crystal, space group, experiment, theory, remark, calculated band-gap energy [eV]
triclinic La3AuMo6O24, P1, -, r2SCANh, -, 2.85
monoclinic AgGeBr3·H2O, Cc, -, hybrid DFT (HSE06), -, 4.43
MnPt4, I4/m, -, DFT (r2SCAN), -, 0.00
orthorhombic Zr2N2Te, Immm, -, hybrid DFT (HSE06), -, 1.07
triclinic ordered Hf0.5Ti0.5O2, P-1, "Hf0.5Ti0.5O2 (orthorhombic, Pbcn): optical gap 3.42 eV (nanostructure, nanocrystalline sputtered film, allowed indirect transition, optical transmission)", hybrid DFT (HSE06), -, 4.92
trigonal Al6AsP5, P31m, -, r2SCAN+rVV10, -, 2.21
monoclinic Na2CS3, C2/c, -, DD-RSH-CAM, -, 3.38
tetragonal Ag20Bi3RuF32, I-4, -, HSEsol, -, 3.02
triclinic Mg2InAl3Te4Se4, P1, -, r2SCAN+rVV10, -, 2.16
LiZnBeAlS4, Pc, -, DFT (r2SCAN), -, 3.94
trigonal Pt2Al2Si, P-3m1, -, DFT (r2SCAN), -, 0.00
Pb7LaGdTh7Cl48, P1, -, r2SCAN+rVV10, -, 3.79
rhombohedral SnGe3(SeO3)8, R-3, -, hybrid DFT (HSE06), -, 5.07
monoclinic NiMnF8, C2/m, -, hybrid DFT (HSE06), -, 0.80
HgBe4Te5, I-4m2, -, G0W0 with spin-orbit coupling, -, 2.03
HoVO4, I41/amd, band gap 3.79 eV (optical absorption), hybrid DFT (HSE06), 4f levels left out, 4.49
rhombohedral CaBe2Te2, R-3m, -, hybrid DFT (HSE06), -, 0.00
monoclinic Ga2Se5, C2/m, -, hybrid DFT (HSE06), -, 1.76
monoclinic RbAsSe2, P21/c, -, hybrid DFT (HSE06), -, 2.25
tetragonal BeGa2SnAs4, I-42m, -, hybrid DFT (HSE06), -, 1.53
Ni2Mo3O11, P-1, -, r2SCAN+U+rVV10, -, 2.69
Mo2Te3Se, P21/m, -, hybrid DFT (HSE06), -, 1.12
orthorhombic Li2SiO3, Cmc21, -, DFT (r2SCAN), -, 6.07
orthorhombic Mg2HfTe4, Cmmm, -, hybrid DFT (HSE06), -, 0.67